Calculations on lithium barium hydride (LiBaH3) [Pm-3m] with r²SCAN yield a density of 3.82 g/cm³ and a cohesive energy of 2.75 eV/atom. Measurements on it find a density of 3.756 g/cm³ (perovskite, X-ray powder diffraction). With r²SCAN+rVV10, we obtain for K2Ag(HF2)I2 [C222_1] a Fröhlich coupling α of the electrons of 2.78, a binding of the electrons' large polaron of 72.6 meV, a mass of the electrons' large polaron of 0.638 mₑ, a static permittivity behind the polarons of 7.5 and a mean energy of the longitudinal polar phonons of 25 meV. Calculations on In16Ga15Si2P31 [Pm] with r²SCANh yield a computed band gap of 0.79 eV. With r²SCAN+rVV10, we obtain for SrHfGe2O7 [C2] a shear modulus of 56 GPa and a Young's modulus of 144 GPa. With r²SCAN+rVV10, we obtain for Cs3YRu4Si2P2 [P4/nmm] a volume of 33.7 Å³ per atom. Calculations on CsGaH3 [P-3m1] with r²SCAN yield a formation energy of -0.27 eV per atom. Calculations on a (20-21)-oriented BaPt surface [P6_3/mmc] with r²SCAN+rVV10 yield a work function of 2.35 eV. With r²SCAN, we obtain for the (20-1) surface of WGe2 [C2/m] a work function of 4.34 eV. With optB88-vdW, we obtain for Sb9Te4 [R-3m] a magnetic moment of 0.00 μB per atom. Calculations on a (11-1)-oriented Rb3AlO3 surface [C2/m] with r²SCAN yield an ionization energy of 2.70 eV. Calculations on Pt4Bi3Sb5 [R3] with GGA-PBEsol yield a volume of 23.5 Å³ per atom. Calculations on a (001)-oriented BaAg2GeS4 surface [I-42m] with r²SCAN yield a surface energy of 0.35 J/m². With r²SCAN+rVV10, we obtain for monoclinic niobium ditelluride [C2/m] a computed band gap of 0.00 eV. In experiments on it, the band gap is 0 eV (a metal, no gap). With HSE06, we obtain for NaSnP [P6_3mc] a computed band gap of 1.04 eV. In the lab, NaSnP (P63mc) shows a band gap of 0.95 eV (powder, diffuse reflectance). Calculations on KCu2ScAl2Si2O12 [P-1] with r²SCAN+U yield a volume of 12.5 Å³ per atom. Calculations on Hf2VSi2 [P4/mbm] with r²SCAN yield a largest atomic moment of 1.03 μB, a magnetisation of 0.00 T, a size of the spin polarisation at Fermi level of 0.00 % and a lead of parallel spins over the best other order of -30 meV per magnetic atom.